Simulation summary

Within r2SCAN, Ca3Cu2Al2O5S2 (I4/mmm) is found to have a magnetic moment of 0.0 μB/atom.

Within r²SCAN+rVV10, Pb5Cd3S8 (R-3m) is found to have a bulk modulus of 68 GPa.

The (0001) surface of RhIr2Pt4 (R-3m) (slab: large) was studied in the study of adsorption in BEEF-vdW (on RPBE's structures), where its spread of the adsorption energy of OH over BEEF-vdW's ensemble equals 0.12 eV, its spread of the adsorption energy of OOH over BEEF-vdW's ensemble equals 0.26 eV and its spread of the adsorption energy of OH less that of OOH over BEEF-vdW's ensemble equals 0.17 eV.

Within r²SCAN+rVV10, Mo2SiS6 (Cmm2) is found to have a volume of 22 Å³/atom.

Within HSE06, as a correction to r²SCAN+rVV10, the (0001) surface of Dy3CdO2(BH4)2Br4F (P3) (against: GaAs) (remark: 4f levels left out) is found to have an ionisation energy by HSE06 of 7.94 eV and an electron affinity by HSE06 of 3.25 eV.

Within r2SCAN, the (011) surface of Ta2NbCo3Si3 (Pnma) (no spin) is found to have a surface energy of 2.9 J/m2.

Within r²SCAN+U, KNaBaCu4O8 (Pmmn) is found to have a mean surface energy of the equilibrium shape of 0.41 J/m², a share of the equilibrium shape on its main form of face of 65 %, a flatness of the equilibrium shape of 1.54, an elongation of the equilibrium shape of 2.49, a sphericity of the equilibrium shape of 0.76 and a formation energy of a 5 nm particle of -1.180 eV per atom.

TlBO2 (P-1) was studied in r2SCAN, where its volume equals 17 Å³/atom. As measured, TlBO2 (P41) has a volume of 15.91 Å³/atom (diffraction).

Within r2SCAN, the (1-21) surface of In3Ir(BO3)4 (P-1) (on: cation) is found to have an adsorption energy of CO on a metal or metalloid ion of -3.15 eV, an adsorption energy of H2O on a metal or metalloid ion of -1.94 eV and an adsorption energy of CO on a metal or metalloid ion less that of H2O of -1.22 eV.

Within HSE06, AlTiAsO6 (P321) is found to have an electronic permittivity of 4.39, a lowest optical vibration at Γ of 160 cm⁻¹ and a highest vibration at Γ, with the longitudinal shift of 891 cm⁻¹.

KTaSe3 (Pnma) was studied in r2SCAN, where its magnetic moment equals 0.0 μB/atom.

Sc2ZrTe4 (Cmmm) was studied in r²SCAN+rVV10, where its density equals 5.92 g/cm³, its energy above competing phases equals 56 meV/atom, its cohesive energy equals 4.77 eV/atom and its states at Fermi level equals 0.61 per eV per atom.

Within r2SCAN, the (2-1-13) surface of Al3RhO6 (R3) (remark: may be polar) is found to have a surface energy of 2.1 J/m2.

Mg2TaN3 (C2/m) was studied in r2SCAN, where its volume equals 10 Å³/atom.

Na2ZrSnTe4 (P2/c) was studied in r2SCAN, where its electronic permittivity by r2SCAN equals 12.10.

Within r²SCAN+rVV10, CdBe3Se4 (Pna21) is found to have a volume of 19 Å³/atom.

Within r2SCAN, the (11-20) surface of Fe4Co3 (R-3m) is found to have a work function of 4.9 eV.

LiAlC (Fddd) was studied in DD-r²SCANH, where its excess of the least direct gap over the band gap by DD-r2SCANH equals 0.00 eV.

CuZn3Zr4N8 (Cm) was studied in r2SCAN, where its bulk modulus equals 181 GPa.

Within r2SCAN, a neutral vacancy on the hafnium sublattice in Hf12O23 (Cm) is found to have a change of the net moment by a vacancy of 0.00 μB.

Within r2SCAN, Co3Ni4Ga5 (P-3m1) (remark: the magnetic order is undecided) is found to have a magnetic moment of 0.4 μB/atom.

DyTm3O6 (R3) was studied in r2SCAN (remark: 4f levels left out), where its theoretical band gap equals 5.0 eV.

The (111) surface of Ni2GeSi (Pmn21) (slab: large) was studied in RPBE, where its adsorption energy of H by RPBE equals -0.46 eV, its adsorption energy of S by RPBE equals -1.09 eV and its adsorption energy of H less that of S by RPBE equals 0.63 eV.

Within r²SCAN+rVV10, Ag2HgSnTe2Se2 (C2) is found to have a magnetic moment of 0.0 μB/atom.

Within PBEsol, the (001) surface of NaCo3O6 (C2/m) is found to have a surface energy of 0.4 J/m2.

RbLa3Hf4Sb2Te2O24 (P1) was studied in r2SCAN, where its bulk modulus equals 146 GPa.

Within HSE06, Mg3BN3 (P63/mmc) is found to have a magnetic moment of 0.0 μB/atom.

Within r2SCAN, the (100) surface of ZrNi4Cd (F-43m) (no spin) is found to have a work function of 4.5 eV.

Within r2SCAN, CsScW2O8 (P-3m1) is found to have a magnetic moment of 0.0 μB/atom.

Within r2SCAN, CuAu6Ga2 (P-62m) is found to have a magnetic moment of 0.0 μB/atom.

A neutral vacancy on the oxygen sublattice in KIrO4 (I41/a) was studied in r2SCAN, where its change of the net moment by a vacancy equals 0.00 μB.

The (10-10) surface of Be3AlN3 (P63/mmc) was studied in r2SCAN, where its surface energy equals 1.6 J/m2.